Compound  Symmetry  System  Functional  Calculated smallest valence-to-conduction band gap at the same k-point [eV]  experimental value
B1 CsF  -  -  B3PW91  8.179  -
ordered Hg0.5Cd0.5Se  P3m1  at 1 GPa  DFT-HSE06  0.234  -
GeSb2Te4  -  sheet, +2% uniaxial strain along a shortest lattice vector  HSE06@PBE  1.133  -
LaYIn2O6  P3m1  at 9 GPa  HSE06@PBE  3.266  -
Al2GaBAs4  P-42m  -1.2% biaxial strain in the (001) plane  HSE06@PBE  1.762  -
thortveitite-type In2Ge2O7  C2/m  -1% uniaxial strain along [010]  PBEsol+D3(BJ)  2.028  unstrained In2Ge2O7 (C2/m): band gap = 4.43 eV
Cu3TaSe2S2  Cmm2  -  PBE0  3.808  -
BiSbSeTe2  Pm  -  HSE06@PBE  0.166  -
Rb2NiTe2  Immm  +2% uniaxial strain along [010], other dimensions held  PBE0  2.896  -
TlPI4  Cmmm  -  DFT-r2SCAN  0.480  -
InGaAlAs3  Pmm2  +1.5% uniaxial strain along [001], other dimensions held  r2SCAN+D3(BJ)  0.863  -
β-SbO2  -  +1.5% uniaxial strain along [100]  HSE06@PBE  3.322  unstrained SbO2 (Pna21): band gap = 3.26 eV (powder, UV-vis absorption at room temperature)
SrAl2SnO6  R32  -  DFT-PBEsol  0.730  -
AcCl3  P63/m  on the lattice of AcBr3  DFT-HSE06  6.487  -
ordered Ge1.5Si1.5N4  R3  -4.5% biaxial strain in the (0001) plane, other dimensions held  PBE0@PBE  6.008  -
Ca2HfSnO6  Fm-3m  on the lattice of Sr2HfSnO6  HSE06@PBE  5.203  -
rhombohedral MoS2  -  at 4 GPa  GW (G0W0 from PBE)  2.234  -
cubic LaAlO3  -  -0.75% biaxial strain in the (001) plane  DFT-r2SCAN  3.956  unstrained LaAlO3 (perovskite, R-3c): band gap = 5.6 eV
ordered In0.75Al0.25N  P-43m  -  DFT-HSE06  1.510  -
Be3CS  P3m1  -  HSE06@PBE  2.882  -
YInAl2O6  P-3m1  -  GW (G0W0 from PBE)  4.796  -
Ga3PAsSb  P3m1  -  DFT-HSE06  0.445  -
defect chalcopyrite CdGa2Se4  -  +1.5% biaxial strain in the (110) plane, other dimensions held  HSE06@PBE  2.151  unstrained CdGa2Se4 (I-4): smallest direct gap = 2.41 eV (optical absorption)
Sn2GeSi3N8  Pm  +2.4% uniaxial strain along [001], other dimensions held  HSE06@PBE  3.135  -